DFT results

Q: What does r2SCAN give for orthorhombic gadolinium scandate?
A: The formation energy from the elements is -3.80 eV/atom.

Task: estimate the r2SCAN+D4 result for triclinic C₅H₈O₄Se₃ (P1).
Answer: formation energy from the elements -0.35 eV/atom

Q: What does r2SCAN give for tetragonal MnCo₂As (I-4)?
A: The formation energy from the elements is -0.06 eV/atom.

Q: What does PBE give for BaMnGe (P4/nmm)?
A: The formation energy from the elements is -0.30 eV/atom.

Q: What does PBE give for tetragonal CoIn₃ (P4₂/mnm)?
A: The formation energy from the elements is -0.02 eV/atom.

Q: What does r2SCAN+rVV10 give for monoclinic Rb₄Si₂Se₃S₃ (Cm)?
A: The formation energy from the elements is -1.22 eV/atom.

Task: estimate the HSEsol result for Cs2AgTaS4 (Fddd).
Answer: formation energy from the elements -1.18 eV/atom

Task: estimate the r2SCAN+U result for MnF3 (P4/mbm).
Answer: formation energy from the elements -2.75 eV/atom
In experiments on MnF3 (C2/c), the formation enthalpy is -1071.1 kJ/mol (298 K).

Q: What does r2SCAN+U give for monoclinic Rb₂KCrO₄ (C2/m)?
A: The formation energy from the elements is -1.98 eV/atom.

Q: What does HSE06 give for NaInSi₂O₆ pyroxene?
A: The formation energy from the elements is -2.49 eV/atom.

Task: estimate the r2SCAN result for orthorhombic Li₂Hg₄O₃ (Fmm2).
Answer: formation energy from the elements -0.86 eV/atom

Task: estimate the r2SCAN result for orthorhombic GdTiNbN₄ (I2₁2₁2₁).
Answer: formation energy from the elements -1.44 eV/atom

Task: estimate the r2SCAN result for tetragonal SrNi₄Ge₃ (P4/mmm).
Answer: formation energy from the elements -0.35 eV/atom

Task: estimate the HSE06+D3 result for tetragonal Bi₂O₂Se (bismuth oxyselenide) (I4/mmm).
Answer: formation energy from the elements -1.01 eV/atom
Measurements on it find a formation enthalpy of -437.7 kJ/mol, or -0.9072 eV/atom (298 K, temperature dependence of measured decomposition pressure).

Task: estimate the PBE result for orthorhombic LaSeBr (Pnma).
Answer: formation energy from the elements -1.95 eV/atom

Task: estimate the r2SCAN+U result for RbCr2OF5 (I41md).
Answer: formation energy from the elements -2.91 eV/atom